DFT results

The (11-20) surface of BaZrPI (R3m) (4.1 Å film) was studied in DFT-PBE, where its work function equals 2.42 eV.

Within revPBE, InAlPSb (R3m) (remark: doubtful: it includes the strain energy of another functional's geometry) is found to have a formation energy of -0.18 eV per atom.

ordered Ga0.2Al0.8P (Imm2) was studied in PBE+D3(BJ) (remark: doubtful: it includes the strain energy of another functional's geometry), where its formation energy equals -0.57 eV per atom.

Within EAM (force field), L12 Fe3Pd (Pm-3m) is found to have a volume of 12.7 Å³ per atom. Measurements on Fe3Pd (Pm-3m) find a volume of 13.91 Å³/atom (diffraction).

Within rSCAN, Pb_{i}× in MgPb3Se4 (R-3m) (32-atom cell) is found to have a calculated widest gap near the Fermi level of 0.283 eV and a calculated gap between filled and empty levels of 0.283 eV.

Within DFT (LDA), C substituting for N (next to 5 Sc and 1 Y) in YSc2N3 (I4/mmm) (1 in 15) is found to have a substitution energy of 4.46 eV.

V_{Se}× (site 1 of 3) in ordered MoS0.5Se1.5 (P-6m2) (36-atom cell) was studied in PBE+D3(BJ), where its calculated widest gap near the Fermi level equals 0.375 eV and its calculated gap between filled and empty levels equals 0.375 eV.

Within PET-MAD-S 1.6+D3(BJ) (machine-learned potential), ordered Mg0.5Cd0.5Te0.5S0.5 (Cm) is found to have a volume of 28.3 Å³ per atom.

Within DFT-PBEsol, Al substituting for Hg (site 3 of 3) in Cd2Hg3Te5 (R3m) (16.7% Al) is found to have a lattice constant a of 4.626 Å, a lattice constant c of 55.45 Å, a mean distance from the doped site to its 4 nearest neighbours of 2.728 Å and a change in volume per atom of -0.612 %.

Within PET-OMat-S+D3(BJ) (machine-learned potential), a sheet of Bi2SSeTe (R3m) (1 layer) is found to have a formation energy of -0.32 eV per atom.

W2MoSi6 (C222) was studied in DFT-HSE06, where its calculated band gap equals 0.36 eV.

Within DFT-r2SCAN, CdInGaO4 (Imma) is found to have a volume of 12.6 Å³ per atom.

A neutral In vacancy in InGa2AlO6 (R3) (40-atom cell, from the pure elements) was studied in DFT-PBEsol, where its formation energy equals 8.02 eV.

Within DFT-PBE, ordered HfS0.5Se1.5 (P3m1) (under -2% of biaxial strain in the (0001) plane) is found to have a calculated gap between filled and empty levels of 0.000 eV.

The (0001) surface of beta-Si3N4 (P63/m) (7.3 Å film) was studied in HSE06@PBE, where its ionization energy equals 6.68 eV.

The (0 1 0) surface of Ta2O5 (Cmmm) (13.0 Å film) was studied in PW91, where its electron affinity equals 4.70 eV. Experimentally, Ta2O5 (phase not stated) has an electron affinity of 3.2 eV.

Within DFT-r2SCAN, TaVSb2O10 (Cm) (remark: doubtful: it includes the strain energy of another functional's geometry) is found to have an energy of mixing from TaSbO5 and VSbO5 in the Pm structure of -3.793 meV/atom.

Within EAM (force field), Ta2CuPtAl4 (Cmmm) (remark: doubtful: it relaxed to a cell whose proportions differ from the given one's by over 8%) is found to have a volume of 16.1 Å³ per atom.

A vanadium-on-Ti substitution in TiSiO4 (I4_1md) (25% V) was studied in PBE+U, where its net spin moment of the cell equals 1 μB and its largest spin moment on one atom equals 1.035 μB.

The (1 0 0) surface of TiW2 (C2/m) (7.8 Å film) was studied in DFT-PBE, where its density of states within about 0.2 eV of the Fermi level equals 1.167 states/eV per atom.

Within DFT-PBE, ordered Zn0.5Cd0.5Al2O4 (F-43m) is found to have a lattice constant a of 8.337 Å.

Ta2Nb4O15 (Cm) was studied in DFT-r2SCAN, where its mean distance from Nb to its 5 nearest neighbours equals 1.970 Å.

TiVGe4 (F222) was studied in DFT-PBEsol, where its density of states within about 0.2 eV of the Fermi level equals 0.460 states/eV per atom.

Within DFT-PBEsol, Bi_{Se} (site 1 of 3) in ordered CdS0.25Se0.75 (Cm) (1 in 12) (remark: doubtful: the moment doesn't fit the electron count, so bands are partly filled on this k-mesh) is found to have a net spin moment of the cell of 0.630 μB and a largest spin moment on one atom of 0.131 μB.

Within DFT (LDA), a sheet of ordered GaTe0.25Se0.25S0.5 (remark: doubtful) is found to have an ionization energy of 5.56 eV.

A neutral Na vacancy in NaTiO2 (R3m) (28-atom cell) was studied in DFT-r2SCAN, where its density of states within about 0.4 eV of the Fermi level equals 0.444 states/eV per atom.

Within DFT-PBEsol, Sr2ZrSnO6 (P4/mmm) is found to have a mean electronic relative permittivity of 4.357, a long-wavelength refractive index (mean over directions) of 2.087 and a birefringence (extraordinary less ordinary index) of -0.003.

BaSrMg2 (Cm) was studied in PET-MAD-S 1.6 (machine-learned potential), where its lowest optical phonon at the zone centre (negative if imaginary) equals 57.98 cm⁻¹.

Within AM05, V_{In}× in L12 YIn3 (32-atom cell, In-rich) (remark: doubtful: it includes the strain energy of another functional's geometry) is found to have a formation energy of 1.12 eV.

Ni_{Cr} in CrVO3 (R32) (1 in 8) was studied in DFT-PBE (remark: doubtful: the moment doesn't fit the electron count, so bands are partly filled on this k-mesh), where its net spin moment of the cell equals 1.137 μB and its largest spin moment on one atom equals 2.183 μB.

Within DFT-PBE, the (0 0 1) surface of rutile HfO2 (6.4 Å film) is found to have an electron affinity of 2.10 eV. When HfO2 (phase not stated) is measured, the electron affinity is 2.7 eV.

The (110) surface of CoCuAl2 (P4/mmm) (12.2 Å film) was studied in DFT (LDA) (remark: doubtful: it includes the strain energy of another functional's geometry), where its surface energy equals 2.09 J/m².